DFT results

Calculations on MnAlF$_5$ [Immm, No. 71] (+0.8% biaxial strain in the (100) plane) with HSE06 yield a calculated band gap of 5.85 eV.
With HSE06, we obtain for TiNbMo$_3$Al [Amm2, No. 38] a calculated band gap of 0.00 eV.
Calculations on BeZn3Te4 [I-42m] with HSE06 yield a calculated band gap of 2.73 eV.
With GGA-PBEsol, we obtain for WPtNi [P4/nmm] a net magnetic moment μ of 0.19 μ_B/atom.
With HSE06+D3, we obtain for montroydite (HgO) [Pnma] (-1% biaxial strain in the (001) plane) a unit-cell parameter a of 6.582 Å, a b-axis lattice constant of 5.659 Å, a cell length c of 3.660 Å, a D$_{calc}$ of 10.55 g/cm3, an avg. NN distance r$_{NN}$ of 2.028 Å and a d$_{min}$(Hg–first shell) of 2.028 Å. When HgO (Pnma) is measured, a = 6.613, b = 5.521, c = 3.522 Å (diffraction, on the paper's own axes). When unstrained HgO (Pnma) is measured, the density is 11.14 g/cm³ (298 K).
Calculations on BaSrPdZn [R3m, No. 160] with r²SCAN yield a bulk resistivity at room temperature of 31.6 μΩ cm.
With HSE06, we obtain for delafossite CuInO$_2$ [R$\bar{3}$m, No. 166] (+1.5% uniaxial strain along [11-20], other dimensions held) (remark: without LO-TO splitting) a maximum zone-center phonon frequency (no LO-TO splitting) of 665 cm^-1. Experiment gives unstrained CuInO2 (3-layer polytype, R-3m) a highest zone-centre phonon of 678 cm⁻¹ (powder, Raman).
With LDA, we obtain for MgZn$_3$Y$_2$Si$_4$ [Fmmm, No. 69] an electronic DOS in a window of about ±0.4 eV centered on the Fermi energy of 0.310 states/eV per atom.
With GGA-PBEsol, we obtain for EuZn3In [I4mm] (remark: without LO-TO splitting) a maximum zone-center phonon frequency (no LO-TO splitting) of 190 cm^-1.
With LDA (VWN), we obtain for Cs2Li4BiSb [Pmm2] (remark: doubtful) a m$_h$* (harmonic average over directions) of 0.252 m₀.
Calculations on Ru3Rh2Pt [P3m1] with LDA yield a calculated band gap of 0.00 eV.
Calculations on Ge$_3$Si [P$\bar{3}$m1, No. 164] with HSE06 (remark: doubtful: it includes the strain energy of another functional's geometry) yield a formation energy from the elements of 0.02 eV atom⁻¹.
Calculations on Ni2AgAu [P2/m] with GGA-PBEsol yield a min. optical phonon freq. at Γ (imag. as negative) of 22.24 cm^-1.
With RPA@r2SCAN, we obtain for Zr$_2$MoPd [P4/mmm, No. 123] a formation energy from the elements of -0.41 eV atom⁻¹.
With r²SCAN, we obtain for alpha-quartz SiO2 [P3221] a formation energy from the elements of -3.06 eV atom⁻¹. In the lab, it shows a formation enthalpy of -910.94 kJ/mol (alpha quartz).
With MACE-MPA-0 (machine-learned potential), we obtain for BaIrSnO$_6$ [P312, No. 149] (remark: not the ground state) a min. optical phonon freq. at Γ (imag. as negative) of 74.81 cm^-1.